Computed values

GaNaO$_{2}$ in #194 was studied in HSE06@PBE, where its computed smallest direct gap equals 2.949 eV.
Within PBEsol, Ru4Si3Ge in R3 (-1.2% uniaxial strain along [1-100]) is found to have an energy relative to the unstrained cell of 1.729 meV/atom and a uniaxial stress, positive in tension of -3.481 GPa.
Within r2SCAN+D3(BJ), I$_{4}$LiY in #2 is found to have a volume of 37.1 Å³ per atom.
Within r2SCAN, BiNiPdSbSr in #129 is found to have a computed band gap of 0.00 eV.
Within HSE06, La$_{2}$LuO$_{6}$Sc in #187 is found to have a computed band gap of 3.05 eV.
Within PBEsol, AuInMg$_{2}$S$_{4}$ in #121 is found to have a hole mass (harmonic mean over directions) of 0.440 m_e.
Br$_{2}$P in #2 was studied in r2SCAN+D3(BJ), where its hole mass (harmonic mean over directions) equals 1.460 m_e.
Al$_{6}$HfTiZn$_{4}$ in #121 was studied in PBEsol (remark: without LO-TO splitting), where its highest zone-center phonon frequency equals 354 cm⁻¹.
LaCu2Si in Cmcm was studied in r2SCAN, where its density of states within about 0.2 eV of the Fermi level equals 0.537 states/eV per atom.
Ga$_{4}$MnRh$_{2}$ in #123 was studied in SevenNet-l3i5 (machine-learned potential), where its formation energy equals -0.47 eV per atom.
InRuO3 in Pnma (on the lattice of YRuO3) was studied in TM, where its net magnetic moment equals 0.20 μB per atom.
Within r2SCAN, ordered In$_{0.5}$Ga$_{0.5}$Se in #227 is found to have a formation energy of -0.47 eV per atom.
ScBiH2ClI3 in P3m1 was studied in MACE-MPA-0+D3(BJ) (machine-learned potential) (remark: without LO-TO splitting), where its highest zone-center phonon frequency equals 901 cm⁻¹.
Within PBEsol, MnFeCo3PtNi2 in P2/m is found to have a net magnetic moment of 1.47 μB per atom.
C6Cl6 in P21/c was studied in r2SCAN+D4+SOC, where its mean electron effective mass equals 0.82 electron masses.
Cd3HgS4 in Amm2 was studied in HSE06, where its onset of strong absorption (10 per μm) equals 3.257 eV, its reflectance at 589 nm equals 19.29 %, its refractive index at 589 nm equals 2.546, its extinction coefficient at 589 nm equals 0.206, its refractive index at 193 nm equals 2.347 and its extinction coefficient at 193 nm equals 1.157.
C$_{3}$TiZr$_{3}$ in #160 was studied in r2SCAN, where its formation energy equals -0.89 eV per atom.
Within HSE06, Cd$_{2}$GaLiS$_{4}$ in #82 is found to have a volume of 22.6 Å³ per atom.
Within r2SCAN, PtNi2CuRu4 in P4mm is found to have a volume of 12.8 Å³ per atom.
high-temperature BaO$_{3}$Si (+1.2% isotropic strain within the (001) plane) was studied in PBEsol, where its median energy of the optical transitions equals 10.65 eV, its energy relative to the unstrained cell equals 1.590 meV/atom and its mean in-plane stress, positive in tension equals 1.532 GPa.
Within BKS (force field), beta-quartz O$_{2}$Si (+0.8% uniaxial strain parallel to [0001]) is found to have a volume of 13.8 Å³ per atom. When unstrained O2Si (P6222) is measured, the volume is 13.23 Å³/atom (diffraction).
Within r2SCAN, MgSSeZn in #6 (+1.6% isotropic strain within the (001) plane) is found to have an energy relative to the unstrained cell of 3.838 meV/atom and a mean in-plane stress, positive in tension of 1.738 GPa.
Within LDA, InO$_{6}$ScY$_{2}$ in #148 (remark: doubtful: it includes the strain energy of another functional's geometry) is found to have a formation energy of -3.34 eV per atom.
Within B1WC, C$_{4}$CaO$_{4}$ in #141 is found to have a computed band gap of 5.38 eV.